At the SevenNet-0 (machine-learned potential) level, InCoSb in F-43m shows an enthalpy of formation of -0.07 eV atom⁻¹.

According to PBEsol, HfZr2CoNi2Al3 in No. 38 ((001) biaxial strain, ε = -2%) has a V/N of 15.1 Å³ per atom.

According to r²SCAN, Sc2Fe2Al in No. 71 has an enthalpy of formation of -0.14 eV atom⁻¹.

According to r²SCAN+D3(BJ), Ta2Se8ICl in No. 1 has a V/N of 25.7 Å³ per atom.

At the OFR2 level, TiGa7 in Fm-3m shows an enthalpy of formation of -0.05 eV atom⁻¹.

According to PBEsol, YLuCu4O8 in No. 82 has a density of states within about 0.4 eV of the Fermi energy of 0.399 states/eV per atom, a DOS spin polarization near E_F of 25.70 % and a largest on-site spin moment of 0.228 μB.

At the CHGNet 0.3.0 (machine-learned potential) level, Ti2PtCuAl2 in No. 187 (uniaxial strain ∥ [1-100]: -2.4%) shows a V/N of 15.1 Å³ per atom.

According to HSE06, Nb3Al2Mo4 in P-3m1 (-4.5% uniaxial strain along [1-100]) (remark: doubtful: the k-mesh, or the interpolation on it, may be too coarse) has a density of states within about 0.2 eV of the Fermi energy of 0.389 states/eV per atom.

According to LDA, C6H2B2Cl2O4 in No. 2 (at a pressure of 6 GPa) has a conduction-band effective mass of 1.14 m_0.

At the PBEsol level, Co8Al in No. 139 (NM calculation) shows a length of lattice vector a of 7.304 angstrom, a unit-cell parameter c of 3.443 angstrom, a theoretical density of 9.014 g/cm^3 and a mean nearest-neighbour (NN) spacing of 2.378 angstrom.

At the HSE06 level, RuCo2NiAl2 in No. 156 (at a pressure of 2.5 GPa) shows a magnetization M of 0.51 μB/atom.

According to MACE-MPA-0 (machine-learned potential), CsScCdCl6 in No. 149 (remark: without LO-TO splitting) has a highest phonon wavenumber at q = 0 (without LO–TO splitting) of 296 cm-1.

According to PBEsol, Al2NbVO8 in No. 51 ((001) biaxial strain, ε_∥ = +2.4%, ε_⊥ = 0) (remark: doubtful) has a conduction-band effective mass of 4.11 m_0.

At the HSE12s level, BaCuO2 in No. 65 (uniaxial strain ∥ [010]: +1.6%, transverse dimensions constant) shows a total energy per atom referenced to zero strain of 3.125 meV per atom and a longitudinal stress in uniaxial tension (+) or compression (−) of 4.088 GPa.

According to PBEsol, NbIrCo6 in No. 123 has an enthalpy of formation of -0.04 eV atom⁻¹.

At the PBEsol level, CrAg2 in No. 139 shows a magnetization M of 0.00 μB/atom.

At the OFR2 level, CaZnGa3 in No. 119 shows a V/N of 18.6 Å³ per atom.

At the MACE-MPA-0 (machine-learned potential) level, PtNi3Al4 in No. 229 shows a V/N of 12.8 Å³ per atom.

According to PBEsol, L10 NiFe (uniaxial strain ∥ [100]: -1.5%) (remark: not the ground state) has a magnetization M of 0.00 μB/atom. In the lab, unstrained Fe0.5Ni0.5 (alloy, Fm-3m) shows a saturation moment per atom of 1.69 μB (experimental value quoted from Swartzendruber et al.).

At the HSE06 level, SnSiP2 in I-42d (remark: doubtful: it includes the strain energy of another functional's geometry) shows an enthalpy of formation of 0.08 eV atom⁻¹.

According to r²SCAN, Ti2VNi3 in No. 166 (uniaxial strain ∥ [1-100]: -2%) has a mean strain normal to the load axis of 0.574 %.

According to HSE06, In3GaAl6As6Sb4 in No. 5 (uniaxial strain ∥ [100]: +2%) has a V/N of 27.2 Å³ per atom.

At the PBEsol level, TaNbZn4Tl2 in P4/mmm (+1% biaxial strain in the (110) plane) shows a V/N of 17.0 Å³ per atom.

According to PET-OMAD-S (machine-learned potential), Ta5V3 in No. 123 has a V/N of 15.9 Å³ per atom.

At the r²SCAN level, CaNi4O8 in No. 166 shows a V/N of 11.9 Å³ per atom.

At the HSE06 level, Cd3BeS3Se in No. 123 (remark: doubtful) shows a calculated electronic band gap of 0.30 eV.

At the PBEsol level, GaAl4P4As in No. 160 shows a calculated electronic band gap of 1.24 eV.

According to r²SCANh, K2PbHfSe4 in No. 10 has a calculated electronic band gap of 1.28 eV.

According to r²SCAN+D3(BJ), C18H15IF3NO in No. 1 has a calculated electronic band gap of 3.65 eV.

At the HSE06+D3(BJ) level, NbMoWReSe8 in No. 25 ((010) biaxial strain, ε = +0.75%) shows a calculated electronic band gap of 0.00 eV.

At the PET-MAD-S 1.6 (machine-learned potential) level, Ge2N2O in No. 36 (uniaxial strain ∥ [100]: +1.5%) shows a total energy per atom referenced to zero strain of 1.584 meV per atom and a longitudinal stress in uniaxial tension (+) or compression (−) of 2.475 GPa.

At the TM level, Ti3VRu2Si4 in No. 38 (uniaxial strain ∥ [010]: +3%) shows a density of states within about 0.2 eV of the Fermi energy of 0.676 states/eV per atom, a DOS spin polarization near E_F of 0.04 % and a largest on-site spin moment of 0.877 μB.